Mg4Hg2SeTe5 (P3m1) by r²SCAN → volume 33.3 Å³/atom
AlInSSe (Pm) by rVV10 → volume 26.4 Å³/atom
tetragonal hafnium oxide, (100) biaxial strain, ε = -2.4% by HSE06 → volume 10.5 Å³/atom [observed: unstrained HfO2 (P21/c): volume = 11.53 Å³/atom (diffraction)]
TlK2CsCl4 (P2/m), (001) biaxial strain, ε = +2.4% by r²SCAN → volume 35.1 Å³/atom
RuCu2 (P-3m1) by r²SCAN → volume 12.4 Å³/atom
GaInB2N4 (R3m) by LDA → volume 9.2 Å³/atom
Rb4Pt2S2TeSe (Cm) by PBEsol → volume 28.5 Å³/atom
Ta2SrS5O (Cm) by SevenNet-l3i5 (machine-learned potential) → volume 22.7 Å³/atom
Cu2Ni (P-3m1) by LDA → volume 10.6 Å³/atom
scheelite-type BaWO4 (I41/a) by r²SCAN+rVV10 → volume 16.5 Å³/atom
CdMgBa4 (P4/mmm) by SCAN+rVV10 → volume 47.4 Å³/atom
silver oxide (Fm-3m) by r²SCAN → volume 15.5 Å³/atom [observed: Ag2O (Pn-3m): volume = 17.98 Å³/atom (diffraction)]
Cd2SiGeP4 (I-4) by PET-OMAD-S (machine-learned potential) → volume 21.5 Å³/atom
CrB-type GaSc by PET-OMat-S (machine-learned potential) → volume 20.2 Å³/atom [observed: volume = 19.98 Å³/atom (diffraction)]
TaTiB4 (Pmmm), 1 + 1 superlattice by PET-MAD-S 1.6 (machine-learned potential) → volume 8.8 Å³/atom
SbRh3 (Pm-3m) by HISS → volume 14.7 Å³/atom
ferroelectric sodium nitrite by PBEsol+D3 → volume 12.9 Å³/atom [observed: volume = 13.00 Å³/atom (30 K, diffraction)]
ZnCaAsN (P4/nmm) by BEEF-vdW → volume 18.2 Å³/atom
Hg3MgS2Te2 (R3m) by PET-OMAD-S (machine-learned potential) → volume 29.0 Å³/atom
Cd3MgSSe3 (R3m), (0001) biaxial strain, ε = -1% by PET-OMat-S (machine-learned potential) → volume 27.9 Å³/atom
gallium oxide (Ia-3) by r²SCAN → volume 9.9 Å³/atom [observed: Ga2O3 (C2/m): volume = 10.44 Å³/atom (273 K, diffraction)]
krypton (P6_3/mmc), at a pressure of 3 GPa by vdW-DF3-opt1 → volume 32.5 Å³/atom
AlGa2InP4 (I-4) by LDA → volume 21.1 Å³/atom
NiRhIr2 (I-4m2) by PBEsol → volume 13.1 Å³/atom